LaYHf2O7 (space group Imma), neutral O vacancy (site 3 of 4), 44-atom cell by PBE0@PBE => calculated largest energy gap near the Fermi level 3.206 eV, calculated energy gap between occupied and unoccupied states 2.894 eV
VF4, O substituting for F (1-fold site) in a sheet, 6.25% O by LDA (remark: doubtful) => calculated largest energy gap near the Fermi level 1.402 eV
AlYO₃ (space group R32), Ge(Al) defect, substitution level 1/8 by PBEsol => calculated largest energy gap near the Fermi level 1.989 eV, calculated energy gap between occupied and unoccupied states 0.169 eV
SiGe (space group R3m), (0001) biaxial strain ε = +0.5% (a {111} plane of the underlying cubic structure) by rev-vdW-DF2 => calculated largest energy gap near the Fermi level 0.388 eV, calculated energy gap between occupied and unoccupied states 0.388 eV [experiment: Si0.5Ge0.5 (alloy, amorphous): optical gap 1.45 eV (film, hydrogenated a-Si,Ge:H, about 50 at.% Ge, glow discharge, Tauc plot)]
HCdOCl (space group P6₃mc), neutral Vac(H) defect, cell size N_atoms = 32 by HSE06 (remark: doubtful) => calculated largest energy gap near the Fermi level 2.464 eV
Mo₂W₂Se₅Te₃ (space group P3m1), neutral Mo(W) defect (next to 6 Se), cell size N_atoms = 36 by HSE06@PBE => calculated largest energy gap near the Fermi level 0.729 eV, calculated energy gap between occupied and unoccupied states 0.729 eV
hexagonal BiNa₃ (space group P6₃/mmc) by HSEsol => calculated largest energy gap near the Fermi level 0.240 eV, calculated energy gap between occupied and unoccupied states 0.240 eV [experiment: BiNa3 (P63/mmc): band gap 0.3 eV (film, 2 layers, 5 K, scanning tunnelling spectroscopy)]
In2AlN3 (space group Cmc21), neutral Al vacancy, 24-atom cell by r²SCAN => calculated largest energy gap near the Fermi level 0.247 eV, calculated energy gap between occupied and unoccupied states 0.247 eV
KBr (space group R3̄m), Se(Br) defect, (111)-oriented, in-plane biaxial strain of -2.4%, 1 of 16 sites doped by PBE+D3 => calculated largest energy gap near the Fermi level 3.482 eV, calculated energy gap between occupied and unoccupied states 0.000 eV [experiment: undoped KBr (Fm-3m): band gap 7.4 eV]
M-type TaYO₄, Mg(Y) defect, substitution level 1/4 by HSE06 => calculated largest energy gap near the Fermi level 5.033 eV, calculated energy gap between occupied and unoccupied states 0.245 eV, total spin magnetic moment of the cell 1 μ_B, max. atomic spin moment m_s 0.280 μ_B [experiment: undoped TaYO4 (C2/c): band gap 5.0 eV (transmittance)]
Mo₂WS₃Se₃ (space group Cm) by HSE06@PBE => calculated largest energy gap near the Fermi level 1.267 eV, calculated energy gap between occupied and unoccupied states 1.267 eV
15R-SiC (space group R3m) by PBEsol+D3 => calculated largest energy gap near the Fermi level 1.837 eV, calculated energy gap between occupied and unoccupied states 1.837 eV [experiment: band gap 3.02 eV (15R, 0 K)]
Nb₂LiNaO₆ (space group R3), neutral Vac(O) defect (4-fold site), cell size N_atoms = 40 by HSE06@PBE => calculated largest energy gap near the Fermi level 4.067 eV, calculated energy gap between occupied and unoccupied states 0.618 eV
Al₄SbPAs₂ (space group Pm) by PBE0@PBE => calculated largest energy gap near the Fermi level 2.119 eV, calculated energy gap between occupied and unoccupied states 2.119 eV
TiK₂F₆ (space group P3̄m1), neutral Vac(K) defect, cell size N_atoms = 27 by HSE06 => calculated largest energy gap near the Fermi level 6.663 eV, calculated energy gap between occupied and unoccupied states 0.000 eV, total spin magnetic moment of the cell 1 μ_B, max. atomic spin moment m_s 0.130 μ_B
NaLiAsPN4 (space group I-4) by PBEsol+D3(BJ) => calculated largest energy gap near the Fermi level 4.038 eV, calculated energy gap between occupied and unoccupied states 4.038 eV
AlGa₃As₃Sb (space group Amm2) by mBJ => calculated largest energy gap near the Fermi level 1.041 eV, calculated energy gap between occupied and unoccupied states 1.041 eV
ZnMnTe₂ (space group P4̄m2), neutral Vac(Mn) defect, cell size N_atoms = 32 by PBE => calculated largest energy gap near the Fermi level 0.510 eV, calculated energy gap between occupied and unoccupied states 0.000 eV [experiment: undoped ZnMnTe2 (alloy, F-43m): optical gap 2.0 eV (UV-vis-NIR absorption edge)]
ceria (CeO₂) (space group Fm3̄m) by r2SCANh => calculated largest energy gap near the Fermi level 2.982 eV, calculated energy gap between occupied and unoccupied states 2.982 eV [experiment: band gap 3.15 eV]
Al₂Ga₂PAs₃ (space group P4̄m2), neutral Vac(Ga) defect, +0.5% biaxial strain in the (001) plane of the ordered structure, 32-atom supercell by LDA => calculated largest energy gap near the Fermi level 0.937 eV, calculated energy gap between occupied and unoccupied states 0.000 eV
GeC (space group Cm), In(Ge) defect (site 5 of 5), substitution level 1/15 by PBEsol (remark: doubtful: it relaxed to a cell whose proportions differ from the given one's by over 8%) => calculated largest energy gap near the Fermi level 1.624 eV, calculated energy gap between occupied and unoccupied states 0.000 eV
Si, Ge(Si) defect, substitution level 1/32 by HSE06@PBE => calculated largest energy gap near the Fermi level 1.142 eV, calculated energy gap between occupied and unoccupied states 1.142 eV [experiment: undoped Si (adamantine, Fd-3m): band gap 1.12 eV (300 K)]
GaInSe₂, Pb(In) defect in a sheet, substitution level 1/8 by PBEsol+D3 => calculated largest energy gap near the Fermi level 0.795 eV, calculated energy gap between occupied and unoccupied states 0.236 eV
Ge2SiN4 (space group I-42d) by PBEsol => calculated largest energy gap near the Fermi level 2.592 eV, calculated energy gap between occupied and unoccupied states 2.592 eV
MnCoF4 (space group Cmm2), S substituting for F (next to 2 Co and 1 Mn), 1 in 16 by PBE => calculated largest energy gap near the Fermi level 0.476 eV, calculated energy gap between occupied and unoccupied states 0.265 eV
Ti2SiGeO8 (space group Immm) by PBEsol0 => calculated largest energy gap near the Fermi level 3.520 eV, calculated energy gap between occupied and unoccupied states 3.520 eV
MoWSe₃Te (space group P3m1), Sb(Mo) defect, substitution level 1/4 by LDA => calculated largest energy gap near the Fermi level 0.284 eV, calculated energy gap between occupied and unoccupied states 0.000 eV
Si₇Ge (space group Cm) by HSE06@PBE => calculated largest energy gap near the Fermi level 0.951 eV, calculated energy gap between occupied and unoccupied states 0.951 eV
rutile GeO₂ (space group P4₂/mnm), Cl(O) defect, substitution level 1/16 by PBE => calculated largest energy gap near the Fermi level 0.751 eV, calculated energy gap between occupied and unoccupied states 0.000 eV [experiment: undoped GeO2 (rutile, P42/mnm): band gap 4.6 eV]
TiHfSi₂O₈ (space group Cmmm), neutral Vac(O) defect (next to 1 Hf, 1 O and 2 Si), cell size N_atoms = 24 by PBE0 => calculated largest energy gap near the Fermi level 2.661 eV, calculated energy gap between occupied and unoccupied states 1.197 eV
rock-salt SrSe (space group Fm-3m), neutral Se vacancy, 32-atom cell by r²SCAN => calculated largest energy gap near the Fermi level 2.125 eV, calculated energy gap between occupied and unoccupied states 0.430 eV [experiment: undoped SrSe (NaCl type, Fm-3m): band gap 3.81 eV (single crystal, 2 K, indirect, X conduction band to Gamma valence band)]
Ga₆P₅As (space group P3m1) by AM05 => calculated largest energy gap near the Fermi level 1.005 eV, calculated energy gap between occupied and unoccupied states 1.005 eV